Hf2ZrS3Se3 (P3m1) by MACE-MPA-0+D3(BJ) (machine-learned potential) → bulk modulus B 33 GPa
orthorhombic Al3As2GaSb2 (#25) by r2SCAN meta-GGA → mean Sb–neighbor distance (4 nearest neighbors) 2.630 angstrom
tetragonal Ga2NbSb2Zr (#99) by r2SCAN meta-GGA → near-Fermi-level density of states (DOS, window half-width ≈ 0.2 eV) 0.576 states/eV per atom
monoclinic Al4AsInSb4 (#8) by HSE06 hybrid DFT → average As-site bond length (4 nearest neighbors) 2.519 angstrom
cubic AuCaCuLa (#216) by r2SCAN-L → near-Fermi-level density of states (DOS, window half-width ≈ 0.2 eV) 0.730 states/eV per atom, average v_F 4.497 10⁵ m/s
tetragonal As2Ga5P3 (#119), same cell size and shape as In5P3As2 by PBE0 → theoretical band-gap energy 0.49 eV [experimental value: unstrained GaAs0.4P0.6 (alloy, F-43m): band gap 2.1 eV (300 K)]
monoclinic GaMgScSe2Te2 (#5), same cell size and shape as MgGaAlSe2Te2 by DFT (PBEsol) → lowest zone-center optical phonon frequency (negative if imaginary) 46.14 cm^-1, ⟨ε_∞⟩ 8.358, long-wavelength refractive index n_∞ averaged over polarisation directions 2.891
rhombohedral SSeSn4Te2 (#160), under biaxial strain of +3.6% in the (11-20) plane, other dimensions fixed by DFT (PBEsol) (remark: doubtful: the cells may differ in a second way, such as a distortion that only some of them made, so their differences needn't come from the stated change; without LO-TO splitting) → highest Γ-point phonon frequency 188 cm^-1